{"formula": "FeCo2Ni", "sg": "P4/mmm, #123", "xc": "PBEsol", "remark": "doubtful: it includes the strain energy of another functional's geometry", "enthalpy of formation [eV/atom]": 0.0}
{"formula": "B2AlP2As", "sg": "P3m1", "case": "+2.4% uniaxial strain along [0001]", "xc": "PET-MAD-S 1.6 (machine-learned potential)", "mean atomic volume [A^3/atom]": 15}
{"formula": "Ba2PTaO6", "sg": "P4/mmm", "xc": "LDA", "enthalpy of formation [eV/atom]": -3.0}
{"formula": "scandium orthoniobate", "sg": "P-4m2, #115", "case": "using the YNbO4 cell parameters", "measured": "ScNbO4 (P2/c): optical gap = 4.8 eV (from a fit with excitons, not a Tauc plot, at room temperature, by diffuse reflectance, on a powder)", "xc": "GW (G₀W₀@PBE)", "calculated bandgap [eV]": 2.9}
{"formula": "MgGe2SnO5", "sg": "P3m1, #156", "xc": "rVV10", "mean atomic volume [A^3/atom]": 15}
{"formula": "PbLaSn2O6", "sg": "R32", "xc": "PBE", "enthalpy of formation [eV/atom]": -1.8}
{"formula": "Cu6MnO8", "sg": "Fm-3m, #225", "xc": "PBE+U", "magnetization M [μB/atom]": 0.2}
{"formula": "zinc-blende InSb", "sg": "F-43m", "case": "at 8 GPa", "measured": "InSb (zincblende, F-43m) at ambient pressure: highest zone-centre phonon = 179.6 cm⁻¹ (300 K, polarized micro-Raman)", "xc": "PET-OMat-S+D3(BJ) (machine-learned potential)", "remark": "without LO-TO splitting", "top zone-centre optical mode [1/cm]": 204}